## SrCaMg4Si2Sn2 (Amm2, #38)
DFT (PBEsol) results
density of states within about 0.2 eV of the Fermi level: 0.367 states/eV per atom

## InAu2 (I4/mmm, #139)
PET-OMAD-S (machine-learned potential) results
volume: 19 Å³/atom

## V2Se (P4/nmm)
rVV10 results
volume: 16 Å³/atom

## AlScN2 (P4/mmm, #123), under 6 GPa
GLLB-SC results
calculated band gap: 2.2 eV

## CoIrTiGe (I-4m2, #119)
DFT (PBEsol) results
lowest optical phonon at the zone centre (negative if imaginary): 118.6 cm⁻¹

## TiPt2S3Se3 (P3m1), -1.5% biaxial strain in the (0001) plane
rVV10 results
volume: 21 Å³/atom

## Ti3Al (I4/mmm)
DFT (r2SCAN) results
density of states within about 0.2 eV of the Fermi level: 0.949 states/eV per atom
mean Fermi velocity: 2.304 10⁵ m/s
shear modulus (Hill average): 71.97 GPa
Young's modulus (Hill average): 179.6 GPa
energy relative to the P63/mmc structure: 32.49 meV/atom
Poisson's ratio (Hill average): 0.248
measured: Ti3Al (P63/mmc): shear modulus = 59 GPa, Poisson's ratio = 0.31 (polycrystal, 298 K); Ti3Al (α2, P63/mmc): Young's modulus = 145 GPa

## beta-RbSiH3
SCAN+rVV10 results
hole mass (harmonic mean over directions): 1.131 m_e

## PtBr2ClI (C2/m, #12)
r2SCAN+D3(BJ) results
hole mass (harmonic mean over directions): 1.339 m_e
shear modulus (Hill average): 13.10 GPa
Young's modulus (Hill average): 33.56 GPa
highest zone-centre vibration of the computed cell: 283.5 cm⁻¹
energy of mixing from PtCl3I and PtBr3I in the C2/m structure: 11.59 meV/atom
Poisson's ratio (Hill average): 0.281

## Cd5ZnO6 (P31m, #157)
CAM-B3LYP results
calculated band gap: 4.1 eV
measured: Cd5ZnO6 (alloy, Fm-3m): band gap = 1.09 eV (film, ARPES)

## Zn3Ru2CuTi6 (Cmmm, #65)
DFT (PBEsol) results
longitudinal speed of sound in a polycrystal: 5.670 km/s
transverse speed of sound in a polycrystal: 2.788 km/s
elastic Debye temperature: 382.0 K

## GaNi2Zr2Sb (I-42d, #122)
GAM results
formation energy: -0.4 eV/atom